When Br5Pb2Rb (space group I4/mcm) is calculated with DFT (PBE), the ρ_calc is 5.30 g/cc, the formation energy ΔEcp relative to the most competing phases is 10 meV per atom and the cohesive energy per atom is 2.85 eV atom⁻¹.
We ran r2SCAN meta-GGA on IrLaZn (space group P-62m) and found that its cell volume per atom is 20.8 Å3/atom.
We ran the learned potential PET-OMATPES, at its own relaxed structure and not DFT's on KNi3As2 (space group C2/m) and found that its volume after relaxation with a machine-learning potential only is 17.63 Å3/atom, its MLIP formation energy of the MLIP-relaxed structure is -0.379 eV atom⁻¹ and its ML-predicted energy above hull at the ML-relaxed geometry is 15 meV per atom.
When BaCl6Sr2 (space group Immm) (start: r²SCAN) is calculated with GW (G0W0@r2SCAN), the calculated band gap Eg is 8.13 eV.
We ran DD-r2SCANH with spin-orbit coupling on KMoO6Ta (space group R3) and found that its lowest direct band-to-band transition energy minus band gap in DD-r2SCANH is 0.02 eV.
We ran r2SCAN+U on K2Sr2Co2O7 (space group P-31m) and found that its cell volume per atom is 16.2 Å3/atom.
When orthorhombic MgGeN2 (space group Pna21) is calculated with AFQMC on the volume (with the RPA's size correction and r2SCAN's curve), the AFQMC atomic volume is 11.82 Å3/atom and the AFQMC bulk modulus is 153 GPa.
When FeMnNaO6Os (space group R3) is calculated with r2SCAN meta-GGA, the magnetic moment is 0.60 Bohr magnetons per atom.
We ran r2SCAN meta-GGA on AlF5RbTl (space group Pmmm) and found that its ρ_calc is 4.72 g/cc, its formation energy ΔEcp relative to the most competing phases is 0 meV per atom and its cohesive energy per atom is 4.57 eV atom⁻¹.
When CaO6Sr2W (space group P21/c) is calculated with HSE06 hybrid DFT, the calculated smallest valence-to-conduction band separation at the same k-point is 4.75 eV, the ρ_calc is 5.94 g/cc and the formation energy ΔEcp relative to the most competing phases is -36 meV per atom. Experiment gives CaO6Sr2W (P21/c) a band gap of 3.6 eV (powder, diffuse reflectance).
When Li2PbO2 (space group Imm2) is calculated with HSE06+D3, the cell volume per atom is 11.3 Å3/atom.
We ran r2SCAN+U on F9Sc2V (space group Cmmm) and found that its largest local moment is 1.54 μ_B, its saturation magnetization is 0.00 T and its ferromagnetic stabilization energy relative to the lowest competing magnetic order is -8 meV per magnetic atom.
We ran r2SCAN+U on CsMnO4V (space group F-43m) and found that its donor d-state share of the VB top or acceptor d-state share of the CB bottom (whichever is smaller) is 53 %.
We ran DFT (PBEsol) on Co3FeY2 (space group P63/mmc) (remark: the magnetic order is undecided) and found that its magnetic moment is 0.73 Bohr magnetons per atom.
When F5PbTl3 (space group I4) is calculated with r2SCAN+rVV10, the magnetic moment is 0.00 Bohr magnetons per atom.
We ran DFT (PBE) on rock-salt BP and found that its bulk modulus is 160 GPa. As measured, BP (zinc blende, F-43m) has a bulk modulus of 173 GPa (elastic measurements).
When AgFeO2 (space group Pna21) is calculated with r2SCAN+U, the cell volume per atom is 13.9 Å3/atom. In the lab, AgFeO2 (R-3m) shows a volume of 12.39 Å³/atom (diffraction).
When Al3BrK4O12Si3 sodalite is calculated with r2SCAN meta-GGA, the magnetic moment is 0.00 Bohr magnetons per atom.
We ran r2SCAN meta-GGA on Al4EuNi (space group Cmcm) and found that its E_f is -0.49 eV atom⁻¹.
We ran r2SCAN meta-GGA on InRh2Zr (space group Fm-3m) and found that its E_f is -0.82 eV atom⁻¹.
We ran r2SCAN+U on Cs2F6NiPd (space group R-3m) and found that its ρ_calc is 5.39 g/cc and its formation energy ΔEcp relative to the most competing phases is 19 meV per atom.
When Cr2O7Zn (space group I-4) is calculated with r2SCAN+U, the calculated band gap Eg is 2.68 eV.
When Br3Cs4RaSb (space group R3m) is calculated with r2SCAN+rVV10, the magnetic moment is 0.00 Bohr magnetons per atom.
When Cs2FeO3 (space group Cmcm) is calculated with r2SCAN+U (remark: the magnetic order is undecided), the largest local moment is 3.14 μ_B, the saturation magnetization is 0.35 T and the ferromagnetic stabilization energy relative to the lowest competing magnetic order is 0.0 meV per magnetic atom.